## HgGa4As4S (#160)
SCAN0 results
calculated direct band gap: 1.845 eV

## Sr3NF3 (#11)
HISS+SOC results
V/N: 18.5 Å3/atom

## Ba2Nb2O7 (#12), uniaxial strain ∥ [010]: -3%
MACE-MPA-0 (machine-learned potential) results
V/N: 21.0 Å3/atom

## Y2SiS (R-3m)
WC results
V/N: 22.3 Å3/atom

## Ba2ZrSnO6 (#225), at 4.5 GPa
DFT-HSE06 results
calculated energy band gap: 6.21 eV
experiment: BaZr0.5Sn0.5O3 (alloy, Pm-3m) at ambient pressure: band gap = 4.2 eV (UV-vis diffuse reflectance at room temperature)

## LiRh2In (Fm-3m)
DFT-PBEsol results
minimum optical phonon frequency ω_min at the Γ point (imaginary modes negative): 138.6 cm⁻¹

## W2NiAl3 (R-3m), -3% uniaxial strain along [0001]
DFT-HSE06 results
remark: without LO-TO splitting
highest phonon wavenumber at q = 0 (without LO–TO splitting): 592 cm⁻¹

## MgRuGe2O6 (#12)
DFT-PBEsol results
remark: without LO-TO splitting
highest phonon wavenumber at q = 0 (without LO–TO splitting): 708 cm⁻¹

## InSbS3 (C2/m)
DFT (LDA) results
remark: doubtful: it includes the strain energy of another functional's geometry
ΔHf: -0.44 eV atom⁻¹

## RhAsSe (#198), -1.5% isotropic strain within the (111) plane
DFT-r2SCAN results
a: 5.932 angstrom
density: 8.173 g/cm^3
average distance from each atom to its closest neighbor: 2.426 angstrom
shortest Se–neighbor distance in the first coordination shell: 2.417 angstrom
longest center-to-vertex distance in the Se coordination polyhedron: 2.516 angstrom
(111) out-of-plane strain: 1.136 %
experiment: unstrained RhAsSe (pyrite-type derivative): density = 8.16 g/cm³ (298 K, X-ray density)

## L10 CoPt (#123)
revTPSS results
V/N: 13.0 Å3/atom
experiment: volume = 13.34 Å³/atom (diffraction)

## NbPt2 (#71), (001) plane strained biaxially by +1.6%, remaining dimensions unchanged
PET-MAD-S 1.6 (machine-learned potential) results
minimum optical phonon frequency ω_min at the Γ point (imaginary modes negative): 91.51 cm⁻¹

## Cu2MgI4 (I-42m)
MACE-MPA-0 (machine-learned potential) results
Hill shear modulus: 7.92 GPa
aggregate Young's modulus Y (VRH): 20.36 GPa
elastic constant C11: 21.80 GPa
elastic constant C12: 13.17 GPa
elastic constant C13: 12.15 GPa
elastic constant C33: 23.66 GPa

## In2Ga3As2Sb3 (#160), -1% isotropic strain within the (10-10) plane
DFT-r2SCAN results
minimum optical phonon frequency ω_min at the Γ point (imaginary modes negative): 30.17 cm⁻¹

## Cs2KNa3F6 (#5)
DFT-r2SCAN results
minimum optical phonon frequency ω_min at the Γ point (imaginary modes negative): 49.48 cm⁻¹
direction-averaged optical dielectric constant: 2.055
mean long-wavelength refractive index: 1.433

## RbBiS2 (#166)
vdW-DF2 results
V/N: 31.7 Å3/atom